Q: What does SCAN+rVV10 give for InAlB2P4 (P3m1) (-3% biaxial strain in the (0001) plane)?
A: The V/N is 16.0 Å3/atom.

Task: estimate the r2SCAN+D3(BJ) result for Hf₂NbS₃Te₃ (P3m1).
Answer: V/N 24.9 Å3/atom

Task: estimate the DFT-PBEsol result for LaNiAs2 (P4/nmm) (+1% biaxial strain in the (001) plane).
Answer: V/N 19.9 Å3/atom

Q: What does PET-MAD-S 1.6 (machine-learned potential) give for RuZn7 (Fm-3m) (+1% uniaxial strain along [001])?
A: The V/N is 13.8 Å3/atom.

Task: estimate the DFT-r2SCAN result for MoSi2 (Cmcm).
Answer: V/N 13.6 Å3/atom
In the lab, MoSi2 (I4/mmm) shows a volume of 13.42 Å³/atom (diffraction).

Task: estimate the DFT (LDA) result for CClF₃ (Cmc2₁).
Answer: V/N 12.4 Å3/atom

Q: What does DFT-PBEsol give for LaMnGe (P4/nmm) (uniaxial strain ∥ [001]: -2%)?
A: The V/N is 20.3 Å3/atom.

Task: estimate the DFT-PBEsol result for Cu₃VSe₂Te₂ (R3m).
Answer: V/N 22.7 Å3/atom

Task: estimate the DFT-PBEsol result for NbV₇C₈ (P3m1).
Answer: V/N 9.9 Å3/atom

Q: What does rVV10 give for InSe (C2/m) (-0.5% biaxial strain in the (100) plane) (remark: doubtful: it relaxed to a cell whose proportions differ from the given one's by over 8%)?
A: The V/N is 27.7 Å3/atom.

Task: estimate the DFT-r2SCAN result for Cd₅Cu₃ (I4mm).
Answer: V/N 17.1 Å3/atom

Task: estimate the HSE06+D3 result for CSe₂ (Pbcn) (at 2 gigapascals).
Answer: V/N 25.9 Å3/atom

Q: What does PET-MAD-S 1.6 (machine-learned potential) give for Bi3InS6 (Cmc21)?
A: The V/N is 25.6 Å3/atom.

Task: estimate the HSE06+D3(BJ) result for ordered TiS₁.₅Te₀.₅ (P3m1).
Answer: V/N 19.5 Å3/atom

Task: estimate the PET-MAD-S 1.6 (machine-learned potential) result for ordered Y₃Ag₂Al₀.₅Ga₀.₅ (C2/m) (biaxially strained by +2.4% in the (010) plane).
Answer: V/N 24.4 Å3/atom

Q: What does DFT-r2SCAN give for Fe₂Co (P-3m1)?
A: The V/N is 11.5 Å3/atom.

Q: What does r2SCAN+D4 give for C₆H₈P₂O₄S (P2₁/m)?
A: The V/N is 12.9 Å3/atom.

Task: estimate the DFT-r2SCAN result for Ru₃CuZn₄ (Cmcm).
Answer: V/N 13.2 Å3/atom

Task: estimate the BLYP result for LiMgPtBi (F-43m).
Answer: V/N 20.0 Å3/atom

Task: estimate the DFT-r2SCAN result for Ba4CuAgAu2O8 (I4/mmm).
Answer: V/N 17.6 Å3/atom

Q: What does rVV10 give for C20H10N2 (P-1)?
A: The V/N is 9.9 Å3/atom.
In the lab, it shows a volume of 10.24 Å³/atom (100 K, diffraction).

Q: What does HSEsol give for Fe₅PtNi₂ (I4/mmm)?
A: The V/N is 12.2 Å3/atom.

Task: estimate the DFT-HSE06 result for Sc₂TaCo (Imm2).
Answer: V/N 18.2 Å3/atom

Q: What does DFT-PBEsol give for Ca₂La₂Pd₂CuAg (Cm) (at 1 gigapascals)?
A: The V/N is 23.9 Å3/atom.

Q: What does PET-OMat-S (machine-learned potential) give for ordered LaAs₀.₈Sb₀.₂ (Immm)?
A: The V/N is 30.8 Å3/atom.

Q: What does DFT (LDA) give for WRuIr2O8 (Cmm2)?
A: The V/N is 10.5 Å3/atom.

Task: estimate the MACE-MPA-0 (machine-learned potential) result for PbSn₅Se₆ (C2/m).
Answer: V/N 28.1 Å3/atom

Q: What does SCAN give for YTe (P-6m2)?
A: The V/N is 29.5 Å3/atom.
Experiment gives YTe (Fm-3m) a volume of 28.30 Å³/atom (diffraction).

Task: estimate the MACE-MPA-0 (machine-learned potential) result for L12 FePd₃.
Answer: V/N 14.8 Å3/atom

Q: What does Tersoff (force field) give for Si₂C₃ (C2/m) (uniaxial strain ∥ [100]: -1%) (remark: doubtful: it relaxed to a cell whose proportions differ from the given one's by over 8%)?
A: The V/N is 9.6 Å3/atom.

Task: estimate the DFT-HSE06 result for AlHf₂NbO₈ (I-4m2) (biaxially strained by -0.8% in the (001) plane).
Answer: V/N 11.8 Å3/atom

Q: What does rev-vdW-DF2 give for K₂CuAgHf₂Te₆ (Amm2)?
A: The V/N is 29.1 Å3/atom.